DFT results

Crystal & Symmetry & Theory & Remark & Average volume per atom [Å³/atom] & experiment \\
\hline
LaBi2O4Br & P4/mmm, no. 123 & PET-OMAD-S (machine-learned potential) & - & 18.2 & - \\
spinel MnV2O4 & - & PET-OMat-S (machine-learned potential) & not the ground state & 11.7 & volume = 11.04 Å³/atom (diffraction) \\